Task: estimate the HSE06 hybrid DFT result for AlNiCrTi in F4̄3m.
Answer: highest spin moment of any atom 3.763 Bohr magnetons

Q: What does r²SCAN+rVV10 give for InFeF6 in P-1 (-0.5% uniaxial strain along [11-20])?
A: The highest spin moment of any atom is 4.185 Bohr magnetons, the strain energy Es is 0.041 meV atom⁻¹ and the uniaxial stress (+ tensile, − compressive) is -0.202 GPa.

Task: estimate the HSE06 hybrid DFT result for AlCoMn₂ in F4̄3m (+0.5% uniaxial deformation along [001]).
Answer: highest spin moment of any atom 3.752 Bohr magnetons, strain energy Es 0.087 meV atom⁻¹ and uniaxial stress (+ tensile, − compressive) 0.515 GPa

Task: estimate the r2SCAN meta-GGA result for CrYF₆ in R3̄ (-4.5% (0001) biaxial strain).
Answer: highest spin moment of any atom 2.550 Bohr magnetons, strain energy Es -3.491 meV atom⁻¹ and average in-plane stress (tensile positive) 0.121 GPa

Q: What does r2SCAN meta-GGA give for ZnMn₄SSeTe₃ in Cm (remark: not the ground state)?
A: The highest spin moment of any atom is 4.546 Bohr magnetons.

Q: What does r²SCAN-L give for VZnF₆ in R3̄m?
A: The highest spin moment of any atom is 0.930 Bohr magnetons.

Task: estimate the HISS result for Ir₄ErSr in F4̄3m.
Answer: highest spin moment of any atom 2.992 Bohr magnetons

Task: estimate the DD-r²SCANH result for SnMnSr₂O₆ in I4/m.
Answer: highest spin moment of any atom 2.868 Bohr magnetons

Task: estimate the r2SCAN meta-GGA result for TiVSn2O8 in Immm.
Answer: highest spin moment of any atom 0.876 Bohr magnetons

Q: What does SOGGA11 give for MnMgC₂O₆ in R3̄ (-1.5% biaxial strain in (101̄0), no Poisson relaxation)?
A: The highest spin moment of any atom is 4.580 Bohr magnetons.

Q: What does rVV10 give for CoC2N2S2 in C2/m (at 1.5 GPa)?
A: The highest spin moment of any atom is 0.776 Bohr magnetons.
Experiment gives CoC2N2S2 (C2/m) at ambient pressure an ordered moment of 3.018 μB (for Co, 1.5 K, powder neutron diffraction).

Task: estimate the r²SCAN+rVV10 result for GaMoOCl₄ in C2.
Answer: highest spin moment of any atom 0.845 Bohr magnetons

Q: What does GGA-PBEsol give for GdNaSe₂ in R3̄m (-0.8% (0001) biaxial strain)?
A: The highest spin moment of any atom is 6.937 Bohr magnetons, the strain energy Es is 0.950 meV atom⁻¹ and the average in-plane stress (tensile positive) is -0.755 GPa.

Task: estimate the HISS result for Sc2TiSe4 in Cmmm (on the lattice of Sc2HfSe4).
Answer: highest spin moment of any atom 1.210 Bohr magnetons

Q: What does HSE06 hybrid DFT give for CoMgO₂ in P4/mmm (remark: not the ground state)?
A: The highest spin moment of any atom is 2.723 Bohr magnetons.

Task: estimate the PBEsol+SOC result for PtNi3O6 in R3.
Answer: highest spin moment of any atom 1.286 Bohr magnetons and highest atom-resolved orbital moment mL in absolute value 0.082 Bohr magnetons